Calculated properties

* boron nitride (BN) (space group #42), uniaxial ε_[010] = -3%, ε_⊥ = 0: DFT (LDA) (remark: without LO-TO splitting) highest-frequency Γ mode without LO–TO splitting 1380 cm-1 [measured: unstrained BN (hexagonal, AA' stacking, P63/mmc): highest zone-centre phonon 1367 cm⁻¹ (infrared spectroscopy)]
* ordered Mg0.75Zn0.25O (space group #123): PBEsol0 computed minimum vertical band gap 5.994 eV
* ordered Sn0.25Si0.75 (space group #115), at the lattice parameters of GeSi3: rSCAN computed minimum vertical band gap 0.498 eV
* LiHgP (space group F-43m), +3% biaxial strain in the (111) plane, other dimensions held: PBE+D3(BJ) (remark: without LO-TO splitting) highest-frequency Γ mode without LO–TO splitting 253 cm-1
* CdPbSe2 (space group #156): DFT-PBEsol formation energy -0.4 eV atom⁻¹
* wurtzite cadmium selenide: DFT-PBE volume per atom 30 A^3/atom [measured: volume 28.05 Å³/atom (diffraction)]
* BiTaSe4, sheet, +1% uniaxial strain in its plane, at right angles to a shortest lattice vector: DFT-PBEsol work function 5.6 eV
* SrHfRu4Si4 (space group C2/m), -1.6% biaxial strain in the (010) plane: RPBE computed energy band gap 0.0 eV